Crystal  Symmetry  Theory  Shear modulus of elasticity [GPa]  Elastic modulus (E) [GPa]  Poisson ratio  Crystallographic density Dx [g cm⁻³]  Inverse volume compressibility [GPa]  Ranganathan–Ostoja-Starzewski anisotropy index  experimental value
YCu4Zn  No. 216  r²SCAN  45.9  122  0.33  7.79  117  0.18  -
Ca2BiF  No. 129  r²SCAN  27.5  69.2  0.26  5.28  47.5  0.98  -
Y2Sb2O  No. 12  r2SCAN+rVV10  33.8  85.9  0.27  5.93  58.6  1.0  -
Ba3Bi2FeO9  No. 164  r2SCAN+U  75.5  191  0.26  7.64  133  0.00  -
1T-NiTe2  -  r2SCAN+rVV10  26.9  69.4  0.29  7.68  48.3  2.3  density = 7.73 g/cm³ (melonite, calculated from X-ray cell), bulk modulus = 53.3 GPa (synchrotron powder XRD at room temperature)
ScZn2Ge2  No. 63  r²SCAN  59.3  146  0.23  6.45  88.5  0.22  -
AlTaO4  Pbcn  r²SCAN  143  363  0.27  7.52  262  0.28  density = 7.47 g/cm³ (alumotantite)
TbCo12B6  No. 166  r²SCAN  119  301  0.27  8.34  218  0.23  -